DFT results

According to r2SCAN, Mg3ZnCd2S3Se3 in Cm (+1.5% uniaxial strain along [010]) has a directionally averaged hole effective mass (harmonic mean) of 0.468 m_e, a strain energy of 0.896 meV atom⁻¹ and a uniaxial stress (tension positive) of 0.809 GPa.
According to r2SCAN, W2CuPt in Pmm2 has a heat of formation of 0.06 eV atom⁻¹.
At the PET-OMat-S (machine-learned potential) level, ordered Hf0.5Zr0.5NbO4 in Pmm2 shows a lowest zone-center optical phonon frequency (negative if imaginary) of 85.52 cm⁻¹.
According to Stillinger-Weber (force field), Zn3HgSeSTe2 in P3m1 has a GH of 26.90 GPa, an E_VRH of 72.11 GPa, a C11 of 121.1 GPa, a C12 of 64.03 GPa, a C13 of 51.22 GPa and a C33 of 107.0 GPa.
According to SevenNet-0 (machine-learned potential), Ge3Si in R3m (-1.2% biaxial strain in the (11-20) plane) has a cell volume per atom of 22.4 Å3/atom.
At the PBE level, ordered Sc0.625Al0.375N in Pm ((001) in-plane biaxial strain of -1.6%) shows an a-axis length of 5.275 Å, a b lattice parameter of 3.040 Å, a c of 10.27 Å, a ρ of 4.274 g cm⁻³, a mean nearest-neighbour distance of 2.123 Å and a shortest bond length from Al to its first coordination sphere of 2.031 Å.
According to LDA, full-Heusler CrCo2Ge (pressure: 8 GPa) has a near-Fermi-level density of states (DOS, window half-width ≈ 0.2 eV) of 0.773 states/eV per atom, an average electron speed at the Fermi level of 1.632 10⁵ m/s, a spin polarization P close to the Fermi level of 65.17 % and a maximum spin magnetic moment on a single atom of 1.902 μ_B.
At the SevenNet-l3i5 (machine-learned potential) level, HfGeW2O10 in Pmm2 ((001) in-plane biaxial strain of -1%) shows a cell volume per atom of 12.9 Å3/atom.
At the SevenNet-0 (machine-learned potential) level, As3N5 in Imm2 ((100) in-plane biaxial strain of +1.2%) shows a strain energy of 1.427 meV atom⁻¹ and a mean in-plane normal stress in the tension-positive convention of 1.572 GPa.
According to PW91, vacancy-ordered double perovskite rubidium hexabromostannate (in the unit cell of K2SnBr6) has a calculated minimum direct band gap of 1.103 eV.
At the PBE level, NiAl7 in C2/m ((001) in-plane biaxial strain of -1.5%) shows a calculated Eg of 0.00 eV.
At the PBEsol level, Mg2TiSiO6 in R3 (uniaxially strained by -2.4% along [0001]) shows a strain averaged over the two transverse directions of 0.430 %.
According to SCAN, Nb2CN in P4/mmm has a cell volume per atom of 11.2 Å3/atom.
At the PBEsol level, HfZr2TiO8 in I-4 (+1% uniaxial strain along [110]) shows a strain energy of -0.122 meV atom⁻¹ and a uniaxial stress (tension positive) of -0.287 GPa.
At the PBEsol level, BaPbRu2O6 in P4/nbm shows a cell volume per atom of 12.4 Å3/atom.
According to r2SCAN, MnSe (manganese(II) selenide) in R-3m has a cell volume per atom of 19.9 Å3/atom. Experimentally, MnSe (P63mc) has a volume of 24.70 Å³/atom (diffraction).
According to PBE, W4AlC3 in P6_3/mmc has a calculated Eg of 0.00 eV.
According to PBE, MgZn2O3 in Cm ((001) in-plane biaxial strain of -1%) has a directionally averaged hole effective mass (harmonic mean) of 0.694 m_e, a strain energy of 1.687 meV atom⁻¹ and a mean in-plane normal stress in the tension-positive convention of -2.104 GPa.
According to PBEsol, Li3SbNi2O6 in C2/m (ordering with C2/m symmetry, 67% of pairs unlike) has a maximum spin magnetic moment on a single atom of 1.559 μ_B. Measurements on Li3SbNi2O6 (C2/m) find an ordered moment of 1.62 μB (for Ni, low-temperature neutron powder diffraction).
According to PET-MAD-S 1.6 (machine-learned potential), PbSi5Ge6 in P3m1 has a heat of formation of 0.11 eV atom⁻¹.
At the PBE+D3(BJ) level, CdCl2 (cadmium(II) chloride) in P-3m1 shows a static dielectric constant of 7.1.
According to rVV10, Bi8Te9 in R-3m ((0001) in-plane biaxial strain of -1%) has a cell volume per atom of 35.9 Å3/atom. When unstrained Bi8Te9 (R-3m) is measured, the volume is 34.02 Å³/atom (diffraction).
According to SevenNet-0 (machine-learned potential), cubic perovskite cesium thallium trichloride in Fm-3m (uniaxial strain ∥ [111]: +3%, transverse dimensions constant) has a strain energy of 1.830 meV atom⁻¹ and a uniaxial stress (tension positive) of 0.509 GPa.
According to PBE, Zn4SnGeSi2N8 in P1 (-3% uniaxial strain along [100], other dimensions held) has a directionally averaged hole effective mass (harmonic mean) of 0.721 m_e, a strain energy of 11.75 meV atom⁻¹ and a uniaxial stress (tension positive) of -10.72 GPa.